Calculated properties

Ta₃Ru₄Cu [Pmmm] / r2SCAN+SOC / atomic volume 15.0 Å^3/atom
In₂Ga₂NP₂As [Pmm2] / OFR2 / atomic volume 20.5 Å^3/atom
Si₂SnGe [Cc], ε_[001] = +1%, uniaxial / MS-PBEl / atomic volume 24.3 Å^3/atom
ZrMo₃N₂ [Amm2] / r2SCAN+D3(BJ) / atomic volume 13.0 Å^3/atom
Zr4SiC2P [P-6m2] / PBEsol / atomic volume 15.6 Å^3/atom
NaFeTiS₄ [Cm], P = 2.5 GPa / HSE06 / atomic volume 18.5 Å^3/atom
AsTeCl [C2/m] / PET-OMat-S+D3(BJ) (machine-learned potential) / atomic volume 26.9 Å^3/atom
Ni₃Sn₄ [C2/m], P = 20 GPa / PET-OMat-S (machine-learned potential) / atomic volume 15.8 Å^3/atom [experiment: Ni3Sn4 (C2/m) at ambient pressure: volume = 17.86 Å³/atom (diffraction)]
Be₂GePbP₄ [I-4] / GAM / atomic volume 19.5 Å^3/atom
Hf₃Cu₂Zn [P4/mmm] / r2SCAN (remark: doubtful) / atomic volume 17.1 Å^3/atom
MgCu₂SnS₄ [I-42m] / MACE-MPA-0 (machine-learned potential) / atomic volume 21.1 Å^3/atom
InGa3As2Sb2 [Amm2], at 4 GPa / r2SCAN / atomic volume 25.6 Å^3/atom